ordered Ge$_{0.25}$Si$_{0.75}$C (P$\bar{4}$3m) by PBEsol => lattice constant a 4.420 Å, density 3.942 g/cm³, mean distance to the nearest neighbour 1.905 Å, mean distance from Ge to its 4 nearest neighbours 1.968 Å
ordered Mg$_{3}$Sb$_{0.5}$As$_{1.5}$ (R$\bar{3}$m) by PET-OMat-S (machine-learned potential) => energy of formation -0.40 eV per atom
SnGe$_{2}$SeTe$_{2}$ (P3m1), neutral $\mathrm{V_{Ge}}$ (6-fold site), 24-atom simulation cell by PBE => mean outward shift of the defect site's first shell of neighbours 0.028 Å, largest shift of a host atom 0.497 Å
ordered Sc$_{0.75}$In$_{0.25}$N (P4/mmm), $\mathrm{C_{N}}$ (site 2 of 3), -2.4% (001) epitaxial strain, dopant fraction 1/16 by PBE (remark: doubtful: the moment doesn't fit the electron count, so bands are partly filled on this k-mesh) => net spin moment of the cell 0.556 μB, largest spin moment on one atom 0.093 μB
Nowotny–Juza LiZnP by PBEsol => volume 15.3 Å³ per atom [measured: volume 16.08 Å³/atom (diffraction)]
zinc-blende InSb, neutral $\mathrm{V_{Sb}}$, 32-atom simulation cell, Sb-rich chemical potentials by PBEsol (remark: doubtful: it includes the strain energy of another functional's geometry) => defect formation energy 1.80 eV
In$_{2}$Ga$_{4}$As$_{5}$P (Cm) by PBEsol (remark: doubtful: the gap is so narrow that the bands may be crossed or inverted) => calculated band gap 0.12 eV
IrNiCuAl3 (P4mm), (110) surface, 6.3 Å film by PBE => mean distance to the nearest neighbour 2.521 Å, distance between the film's outermost nuclei 4.589 Å, shortest distance between two atoms 2.413 Å